First-principles data

| crystal | symmetry | case | functional | result | measured |
|---|---|---|---|---|---|
| Pt2ZnSi2 | C2/m | Ge_Si, dopant: Ge, 12.5% | HSE06 hybrid DFT | DOS within ~0.4 eV of EF 0.225 states/eV per atom | - |
| Y4TeSe2 | R-3m | P_Se, dopant: P, 12.5% | OFR2 | DOS within ~0.4 eV of EF 0.618 states/eV per atom | - |
| Fe3Pt4PdNi4 | Pm | C_i^{×}, calculated in a cell of 24 atoms | HSE06 hybrid DFT | DOS within ~0.4 eV of EF 0.286 states/eV per atom; spin polarization ratio near the Fermi energy -32.41 %; total spin moment ms of the cell 30.36 Bohr magnetons; max. atomic spin moment ms 3.673 Bohr magnetons | - |
| NiAs-type aluminum phosphide | - | (11-20)-oriented surface, 8.9 Å thin film | r2SCAN meta-GGA | DOS within ~0.4 eV of EF 0.183 states/eV per atom | - |
| Sc3ZrO6 | P21/m | neutral O vacancy (site 2 of 6), 40-atom cell | TM | DOS within ~0.4 eV of EF 0.117 states/eV per atom | - |
| NaCl-type plutonium monoantimonide | - | - | DFT (PBEsol) | DOS within ~0.4 eV of EF 3.591 states/eV per atom; spin polarization ratio near the Fermi energy 94.47 %; highest Γ-point phonon frequency of the simulation cell 143.7 cm-1; max. atomic spin moment ms 4.845 Bohr magnetons | ordered moment = 0.75 μB (single crystal, for Pu, neutron diffraction) |
| Sr3TaAl2O9 | P-3m1 | Ca substituting for Sr (site 2 of 2), 1 in 9 | r²SCAN+SOC | DOS within ~0.4 eV of EF 0.342 states/eV per atom | - |
| MgTi2Rh3 | P4/mmm | neutral Ti-on-Rh antisite (next to 4 Mg, 6 Rh and 4 Ti), 24-atom cell | r2SCAN meta-GGA | DOS within ~0.4 eV of EF 0.756 states/eV per atom | - |
| Sr2InSn | Fm-3m | neutral Sn vacancy, 32-atom cell | HSE06 hybrid DFT | DOS within ~0.4 eV of EF 0.528 states/eV per atom | - |
| TiTa5Al2C4 | P3m1 | Nb_Ti, 1/4 substitution | HSE06 hybrid DFT | DOS within ~0.4 eV of EF 0.208 states/eV per atom | - |
| Ti11Sb5 | C2 | - | DFT (PBEsol) | DOS within ~0.4 eV of EF 1.065 states/eV per atom | - |
| Sr3AlO | Pm-3m | neutral Al vacancy, 40-atom cell | mBEEF | DOS within ~0.4 eV of EF 0.536 states/eV per atom | - |
| TiVSi4 | C2/m | - | DFT-LDA | DOS within ~0.4 eV of EF 0.486 states/eV per atom | - |
| Sc3ZnO | Pm-3m | Sc_Zn^{×}, calculated in a cell of 40 atoms | HSE06 hybrid DFT | DOS within ~0.4 eV of EF 0.405 states/eV per atom | - |
| MgSc2B6 | P6/mmm | - | r2SCAN meta-GGA | DOS within ~0.4 eV of EF 0.209 states/eV per atom; isotropic shear modulus μ (Hill approximation) 183.4 GPa; aggregate Young's modulus Y (VRH) 411.7 GPa; elastic tensor component C11 496.7 GPa; elastic tensor component C12 53.39 GPa; elastic tensor component C13 40.86 GPa | - |
| BaCuAs | P6_3/mmc | - | r²SCAN+SOC | DOS within ~0.4 eV of EF 0.122 states/eV per atom | - |